TaCl4 (tantalum tetrachloride) [C2/m, monoclinic] was studied in LAK, where its lattice constant a equals 11.889 Å, its lattice constant b equals 6.846 Å, its lattice constant c equals 8.183 Å and its cell angle β equals 131.57 degrees. Measurements on it find a = 11.898, b = 6.775, c = 8.145 Å (diffraction cell quoted from ICSD 402406, on the paper's own axes).
Y5Pb3 [P63/mcm, hexagonal] was studied in r2SCAN+D4, where its lattice constant a equals 9.011 Å and its lattice constant c equals 6.638 Å.
Within vdW-DF3-opt2, Pb3(B3O7)(NO3) [Pnma, orthorhombic] is found to have a lattice constant a of 10.357 Å, a lattice constant b of 8.045 Å and a lattice constant c of 11.070 Å. In the lab, it shows a = 10.348, b = 7.891, c = 11.212 Å (293 K, diffraction, on the paper's own axes).
Within BLYP, CsCl-type LuPd [Pm-3m] is found to have a lattice constant a of 3.494 Å. Experiment gives it a = 3.415 Å (diffraction).
Within r2SCANh, Ba3Bi2TeO9 [P-3c1] is found to have a lattice constant a of 6.197 Å and a lattice constant c of 14.780 Å. Experimentally, Ba3Bi2TeO9 (P-3c1) has a = 6.183, c = 14.864 Å (diffraction).
diopside (calcium magnesium metasilicate) [C2/c, monoclinic] was studied in optB88-vdW, where its lattice constant a equals 9.805 Å, its lattice constant b equals 8.923 Å, its lattice constant c equals 5.282 Å and its cell angle β equals 105.74 degrees. As measured, it has a = 9.752, b = 8.926, c = 5.248 Å (powder XRD, on the paper's own axes).
Within r2SCAN+rVV10, RhPb [P6/mmm] is found to have a lattice constant a of 5.680 Å and a lattice constant c of 4.436 Å. Measurements on it find a = 5.678, c = 4.428 Å (diffraction).
CeS [Fm-3m] was studied in BLYP, where its lattice constant a equals 5.858 Å. Measurements on CeS (Fm-3m) find a = 5.778 Å (cubic).
LuSi (lutetium monosilicide) [Cmcm, orthorhombic] was studied in PBE0, where its lattice constant a equals 4.151 Å, its lattice constant b equals 10.278 Å and its lattice constant c equals 3.758 Å. As measured, LuSi (Cmcm) has a = 4.15, c = 3.75 Å (on the paper's own axes).
Au2HfAl [Fm-3m, cubic] was studied in rVV10, where its lattice constant a equals 6.664 Å. Measurements on it find a = 6.55 Å (Cu2AlMn type, from two-phase alloy of this nominal composition, X-ray powder diffraction).
Within rev-vdW-DF2, Tl2Hg3Se4 [C2/c, monoclinic] is found to have a lattice constant a of 12.127 Å, a lattice constant b of 7.029 Å, a lattice constant c of 13.430 Å and a cell angle β of 116.68 degrees.
Within r2SCAN+D4, ferroelectric lithium tantalate [R3c, rhombohedral] is found to have a lattice constant a of 5.124 Å and a lattice constant c of 13.778 Å. As measured, LiTaO3 (R3c) has a = 5.154, c = 13.781 Å (298 K, melt Ta/Li ratio 0.95).
ZnSb2O6 [P42/mnm] was studied in SCAN, where its lattice constant a equals 4.681 Å and its lattice constant c equals 9.295 Å. When it is measured, a = 4.66, c = 9.24 Å (tetragonal).
C15 HfV2 was studied in RPBE, where its lattice constant a equals 7.383 Å. Measurements on HfV2 (Fd-3m) find a = 7.398 Å (diffraction).
LiCrGe2O6 pyroxene was studied in LDA, where its lattice constant a equals 9.470 Å, its lattice constant b equals 8.561 Å, its lattice constant c equals 5.233 Å and its cell angle β equals 103.02 degrees. When it is measured, a = 9.792, b = 8.715, c = 5.335 Å (monoclinic pyroxene, low-temperature, 2 K, neutron powder diffraction, on the paper's own axes).
Within PBE0, DyCuGe [P63mc] is found to have a lattice constant a of 4.256 Å and a lattice constant c of 7.199 Å. When it is measured, a = 4.231, c = 7.179 Å (polycrystal, 300 K, powder XRD).
Within rVV10, chalcopyrite AgFeSe2 [I-42d] is found to have a lattice constant a of 5.958 Å and a lattice constant c of 11.018 Å.
CuHg(SeO3)2 [P21/c, monoclinic] was studied in LAK, where its lattice constant a equals 7.671 Å, its lattice constant b equals 10.529 Å, its lattice constant c equals 7.595 Å and its cell angle β equals 94.70 degrees.
Within RPBE, Ni3S4 (trinickel tetrasulfide) [Fd-3m, cubic] is found to have a lattice constant a of 9.555 Å. When it is measured, a = 9.46 Å (cubic).
Within r2SCAN-L, C40 niobium disilicide is found to have a lattice constant a of 4.806 Å and a lattice constant c of 6.578 Å. Experiment gives it a = 4.785, c = 6.576 Å (CrSi2 type (C40), X-ray diffraction).
Cu3SbSe3 [Pnma, orthorhombic] was studied in AM05, where its lattice constant a equals 7.958 Å, its lattice constant b equals 10.518 Å and its lattice constant c equals 6.733 Å. Experimentally, it has a = 7.987, b = 10.614, c = 6.837 Å (diffraction, on the paper's own axes).
Cr3Si-type Mo3Al was studied in vdW-DF-cx, where its lattice constant a equals 4.930 Å. Measurements on Mo3Al (Pm-3n) find a = 4.95 Å (A15).
Within PBE0, rock-salt samarium monotelluride [Fm-3m, cubic] (4f electrons in the valence) is found to have a lattice constant a of 6.645 Å. When it is measured, a = 6.594 Å (cubic).
Within rVV10, In4Se3 (tetraindium triselenide) [Pnnm, orthorhombic] is found to have a lattice constant a of 12.591 Å, a lattice constant b of 15.584 Å and a lattice constant c of 4.206 Å. Experiment gives In4Se3 (Pnnm) a = 15.297, b = 12.308, c = 4.081 Å (orthorhombic layered, X-ray diffraction, on the paper's own axes).
defect chalcopyrite cadmium thiogallate was studied in vdW-DF3-opt2, where its lattice constant a equals 5.539 Å and its lattice constant c equals 10.240 Å. When it is measured, a = 5.577, c = 10.08 Å (defect chalcopyrite, 298 K).
Within BLYP, rock-salt yttrium mononitride is found to have a lattice constant a of 4.955 Å. As measured, YN (Fm-3m) has a = 4.894 Å (diffraction).
Within r2SCAN+rVV10, LaNiC2 (lanthanum nickel carbide) [Amm2, orthorhombic] is found to have a lattice constant a of 3.992 Å, a lattice constant b of 4.526 Å and a lattice constant c of 6.099 Å. In the lab, it shows a = 3.96, b = 4.564, c = 6.203 Å (orthorhombic Amm2, powder XRD, on the paper's own axes).
ilmenite sodium bismuthate(V) was studied in vdW-DF3-opt2, where its lattice constant a equals 5.633 Å and its lattice constant c equals 15.864 Å. In experiments on it, a = 5.567, c = 15.989 Å (ilmenite, powder neutron diffraction).
SbSBr (antimony sulfobromide) [Pnma, orthorhombic] was studied in BLYP (remark: it relaxed far from the starting structure), where its lattice constant a equals 9.488 Å, its lattice constant b equals 4.128 Å and its lattice constant c equals 13.003 Å. In the lab, it shows a = 8.178, b = 3.934, c = 9.7 Å (diffraction, on the paper's own axes).
MgTe2O5 [Pbcn, orthorhombic] was studied in PBEsol, where its lattice constant a equals 7.287 Å, its lattice constant b equals 10.667 Å and its lattice constant c equals 5.948 Å. As measured, it has a = 7.239, b = 10.658, c = 5.988 Å (295 K, diffraction, on the paper's own axes).
Within B3LYP, zinc-blende CdS [F-43m] is found to have a lattice constant a of 5.974 Å. Measurements on it find a = 5.82 Å (zincblende, synthetic).
Lu5In3 [P63/mcm, hexagonal] was studied in LDA, where its lattice constant a equals 8.645 Å and its lattice constant c equals 6.141 Å.